First-principles data

silver tetracyanoborate (AgBC₄N₄) (space group P4̄3m), Au atom occupying a B lattice site, on 1 of 4 sublattice sites by DFT-HSE06 => computed maximum gap around the Fermi energy 4.568 eV, computed gap between the highest occupied and lowest unoccupied levels 4.568 eV
BaScCuSe3 (space group Cmcm), As substituting for Se (6-fold site), 1 in 18 by DFT-HSE06 => computed maximum gap around the Fermi energy 1.289 eV, computed gap between the highest occupied and lowest unoccupied levels 0.000 eV
Cd1 In4 Mg1 O8 (space group C2/m), neutral vacancy on the O sublattice (next to 1 Cd, 2 In and 1 Mg), cell size N_atoms = 28 by DFT-HSE06 => computed maximum gap around the Fermi energy 1.277 eV, computed gap between the highest occupied and lowest unoccupied levels 1.277 eV
Ba1 Se2 Te1 (space group C2/c), neutral Te-on-Se antisite, cell size N_atoms = 32 by DFT-HSE06 => computed maximum gap around the Fermi energy 0.847 eV, computed gap between the highest occupied and lowest unoccupied levels 0.847 eV
pyrite-type SiN₂, Ag atom occupying a Si lattice site, on 1 of 16 sublattice sites by DD-r2SCANH (remark: doubtful: the run may have ended in a false, metastable or unconverged electronic or spin state) => computed maximum gap around the Fermi energy 3.872 eV, computed gap between the highest occupied and lowest unoccupied levels 0.000 eV
AgNb3O8 (space group Cm), S substituting for O (site 7 of 8), 6.25% S by DFT-r2SCAN => computed maximum gap around the Fermi energy 2.155 eV, computed gap between the highest occupied and lowest unoccupied levels 2.155 eV
Mg3Cd3STe5 (space group P3m1), neutral Cd vacancy (next to 3 S and 1 Te), 48-atom cell by RS-DDH (remark: doubtful: the moment doesn't fit the electron count, so bands are partly filled on this k-mesh) => computed maximum gap around the Fermi energy 1.633 eV, computed gap between the highest occupied and lowest unoccupied levels 0.000 eV, net magnetic moment of the simulation cell (spin only) 1 μ_B, largest atomic spin magnetic moment 0.525 μ_B
Au2 Ca1 O4 (space group I4₁/a) by DFT-r2SCAN => computed maximum gap around the Fermi energy 2.043 eV, computed gap between the highest occupied and lowest unoccupied levels 2.043 eV
Cd3HgS3Se (space group Cm), Au substituting for Hg, 1 in 4 by DFT-HSE06 (remark: doubtful: a missing or small moment may come from starting with too little spin, or none) => computed maximum gap around the Fermi energy 1.087 eV, net magnetic moment of the simulation cell (spin only) 0.000 μ_B, largest atomic spin magnetic moment 0.000 μ_B
Nb1 O10 Ta1 V2 (space group P1), neutral vacancy on the O sublattice (site 7 of 10), cell size N_atoms = 28 by DSH => computed maximum gap around the Fermi energy 4.202 eV, computed gap between the highest occupied and lowest unoccupied levels 4.202 eV, net magnetic moment of the simulation cell (spin only) 2 μ_B, largest atomic spin magnetic moment 0.850 μ_B
corundum-type indium oxide (space group R3̄c), vanadium atom occupying an In lattice site, on 1 of 16 sublattice sites by DFT-PBEsol (remark: doubtful: the moment doesn't fit the electron count, so bands are partly filled on this k-mesh) => computed maximum gap around the Fermi energy 1.310 eV, computed gap between the highest occupied and lowest unoccupied levels 0.000 eV [expt.: undoped In2O3 (corundum (α), R-3c): optical gap 3.7 eV]
Hf1 Mg1 O6 Sc2 (space group R3), neutral vacancy on the Sc sublattice (site 1 of 2), cell size N_atoms = 40 by OFR2 => computed maximum gap around the Fermi energy 3.701 eV, computed gap between the highest occupied and lowest unoccupied levels 0.580 eV
zinc silicate-V (space group Imma), Cu atom occupying a Si lattice site, on 1 of 4 sublattice sites by PBEsol+U => computed maximum gap around the Fermi energy 2.282 eV, computed gap between the highest occupied and lowest unoccupied levels 0.000 eV [expt.: undoped Zn2SiO4 (willemite, R-3): band gap 5.4 eV]
Ge2 Si9 Sn1 (space group Cm), Pb atom occupying a Sn lattice site, on 1 of 4 sublattice sites by WC => computed maximum gap around the Fermi energy 0.202 eV, computed gap between the highest occupied and lowest unoccupied levels 0.202 eV
P2 S6 Ti1 (space group R3), neutral vacancy on the Ti sublattice, cell size N_atoms = 36 by HSE06+D3(BJ) => computed maximum gap around the Fermi energy 1.238 eV, computed gap between the highest occupied and lowest unoccupied levels 0.437 eV, net magnetic moment of the simulation cell (spin only) 4 μ_B, largest atomic spin magnetic moment 0.308 μ_B
O12 Re1 Sc6 (space group R3̄), neutral vacancy on the O sublattice (3-fold site), cell size N_atoms = 38 by DFT-HSE06 => computed maximum gap around the Fermi energy 1.829 eV, computed gap between the highest occupied and lowest unoccupied levels 1.793 eV, net magnetic moment of the simulation cell (spin only) 4 μ_B, largest atomic spin magnetic moment 1.098 μ_B
RbC2N2I3 (space group Pmmn) by DFT-HSE06 => computed maximum gap around the Fermi energy 4.012 eV, computed gap between the highest occupied and lowest unoccupied levels 4.012 eV
MgCu2P2O8 (space group P1), Ge substituting for P (site 2 of 2), 1 in 8 by B3LYP (remark: doubtful) => computed maximum gap around the Fermi energy 1.945 eV, computed gap between the highest occupied and lowest unoccupied levels 1.945 eV
wurtzite zinc telluride (space group P6₃mc), Nb atom occupying a Zn lattice site, on 1 of 18 sublattice sites by M08-SO (remark: doubtful) => computed maximum gap around the Fermi energy 2.724 eV, computed gap between the highest occupied and lowest unoccupied levels 2.724 eV [expt.: ZnTe (P63mc): band gap 2.3 eV (nanostructure, micro-photoluminescence of single nanowires at room temperature)]
BS2 (space group P21/c), Zn substituting for B (site 2 of 2), 1 in 8 by DSH => computed maximum gap around the Fermi energy 2.251 eV, computed gap between the highest occupied and lowest unoccupied levels 1.460 eV, net magnetic moment of the simulation cell (spin only) 1 μ_B, largest atomic spin magnetic moment 0.312 μ_B
In2 Mg1 Po4 (space group I4̄), Cd atom occupying a Mg lattice site, on 1 of 5 sublattice sites by DFT-HSE06 => computed maximum gap around the Fermi energy 0.917 eV, computed gap between the highest occupied and lowest unoccupied levels 0.917 eV
Al2 Ga1 N6 Sc3 (space group Pm) by DD-RSH-CAM+SOC => computed maximum gap around the Fermi energy 2.467 eV, computed gap between the highest occupied and lowest unoccupied levels 2.467 eV
Cs2 S2 Zn1 (space group Ibam), Rb atom occupying a Cs lattice site, on 1 of 12 sublattice sites by RS-DDH => computed maximum gap around the Fermi energy 4.414 eV, computed gap between the highest occupied and lowest unoccupied levels 4.414 eV
Cr1 O6 Sr2 Ta1 (space group I4/m), In atom occupying a Sr lattice site, on 1 of 8 sublattice sites by evGW0@r2SCAN (remark: not the ground state) => computed maximum gap around the Fermi energy 1.730 eV, computed gap between the highest occupied and lowest unoccupied levels 1.463 eV